PBEsol+SOC run on Fe₂Ga₂O₅ (space group P-3m1), ferromagnetic order finished: theoretical Eg = 0.00 eV
HSE run on Sr₂Cu₂SiGe₃ (space group Amm2) finished: DOS within ~0.2 eV of EF = 0.284 states/eV per atom
TPSS run on Hg₃SSe₂ (space group P3m1) (remark: doubtful: it includes the strain energy of another functional's geometry) finished: formation energy from the elements = -0.14 eV/atom
PET-MAD-S 1.6 (machine-learned potential) run on ZrTa₆C₇ (space group C2/m) finished: formation energy from the elements = -0.79 eV/atom
LDA run on MnZr₃O (space group Cmcm) finished: DOS within ~0.2 eV of EF = 0.700 states/eV per atom
optB88-vdW run on Te₄As₃PSe₂ (space group Cm) (remark: doubtful: it includes the strain energy of another functional's geometry) finished: formation energy from the elements = -0.02 eV/atom
HSE run on Rb₄ZrTiSb₄ (space group I222) finished: lattice parameter along the a axis = 7.144 Å, b-axis length = 7.958 Å, c-axis length = 14.97 Å, ρ = 3.778 g/cm3, avg. NN distance rNN = 3.128 Å
PET-MAD-S 1.6 (machine-learned potential) run on Pb₂Hg₂SeTe₃ (space group R-3m) (remark: without LO-TO splitting) finished: top zone-centre optical mode = 116 1/cm
r²SCAN run on Pb₄HgTe₅ (space group I4/mmm), biaxial ε∥ = -1%, (001) plane finished: lattice parameter along the a axis = 4.538 Å, c-axis length = 32.21 Å, ρ = 8.349 g/cm3, avg. NN distance rNN = 3.165 Å, minimum first-shell distance around Pb = 3.165 Å, maximum distance from Pb to its first-shell neighbors = 3.294 Å
GAM run on Zr₃TaPt₄Pd₈ (space group I4/mmm) finished: average volume per atom = 16.6 Å³/atom
SCAN+rVV10 run on RuAl2Mo2C5 (space group R3m) finished: DOS within ~0.2 eV of EF = 0.627 states/eV per atom
vdW-DF-cx run on Ru₂Mo₂Si₃Ge (space group P4mm), keeping the Co₂Mo₂Si₃Ge lattice (remark: doubtful) finished: DOS within ~0.2 eV of EF = 0.582 states/eV per atom
MACE-MPA-0 (machine-learned potential) run on ScCo5 (space group P6/mmm) finished: modulus of rigidity (Hill average) = 67.51 GPa, E_VRH = 178.7 GPa, elastic stiffness constant C11 = 253.5 GPa, elastic stiffness constant C12 = 121.0 GPa, elastic stiffness constant C13 = 116.6 GPa, elastic stiffness constant C33 = 304.8 GPa
optPBE-vdW run on C₄H₈I₄Sn (space group P-42₁c), pressure: 1.5 GPa finished: average volume per atom = 17.6 Å³/atom [measured: C4H8I4Sn (P-421c) at ambient pressure: volume 19.25 Å³/atom (298 K, diffraction)]
GGA-PBEsol run on TiCr₅Ga₂ (space group P-4m2) finished: average volume per atom = 12.2 Å³/atom
GGA-PBEsol run on WFePt₆ (space group P4/mmm) finished: DOS within ~0.4 eV of EF = 0.935 states/eV per atom, modulus of rigidity (Hill average) = 110.6 GPa, E_VRH = 293.2 GPa, frequency of the highest optical mode at Γ in the computed cell = 191.9 1/cm, highest spin moment of any atom = 3.182 Bohr magnetons, Poisson's ratio (Hill) = 0.326
GGA-PBEsol run on Zr3Se (space group Cmcm), on the lattice of Ti3Se finished: Debye temperature from elastic wave velocities = 421.2 K
GGA-PBEsol run on V₃Zn₂ (space group I4/mmm), +1.5% [110] uniaxial strain finished: theoretical Eg = 0.00 eV
MACE-MPA-0 (machine-learned potential) run on PdCu₄Ga (space group F-43m) finished: isotropic aggregate VP = 4.189 km s⁻¹, speed of sound (shear waves, polycrystal) = 1.895 km s⁻¹, Debye temperature from elastic wave velocities = 268.4 K
r²SCAN run on In5SbAs4 (space group I4/mmm), at 2 GPa finished: volume change = -2.754 %
r²SCAN run on MnFe4Pt3 (space group Pm) finished: magnetization M = 0.00 μB per atom
vdW-DF-C09 run on MgTaO₂ (space group C2/m) finished: formation energy from the elements = -2.33 eV/atom
r2SCAN-L run on TiFe₃Cd₂ (space group P4/mmm) (remark: doubtful) finished: DOS within ~0.2 eV of EF = 0.789 states/eV per atom, spin polarization around the Fermi energy = -43.01 %, highest spin moment of any atom = 2.744 Bohr magnetons
GGA-PBEsol run on VNi₃Se₄ (space group P-42m) finished: average volume per atom = 18.2 Å³/atom